Computed values

With HISS+SOC, we obtain for SrBaSb$_2$O$_4$Cl$_2$ (Amm2, No. 38) a cell volume per atom of 19.7 Å^3/atom.

Calculations on rock-salt BaTe (Fm-3m) (at 2 GPa) with r2SCAN yield a cell volume per atom of 41.6 Å^3/atom. Measurements on BaTe (Fm-3m) at ambient pressure find a volume of 42.62 Å³/atom (diffraction).

Calculations on Y$_4$Te$_3$SeS$_3$ (C2, No. 5) with r2SCAN yield an electron band mass of 0.43 m₀.

Calculations on GeH (R-3m, No. 166) with LDA (remark: doubtful: it relaxed to a cell whose proportions differ from the given one's by over 8%) yield a cell volume per atom of 14.1 Å^3/atom.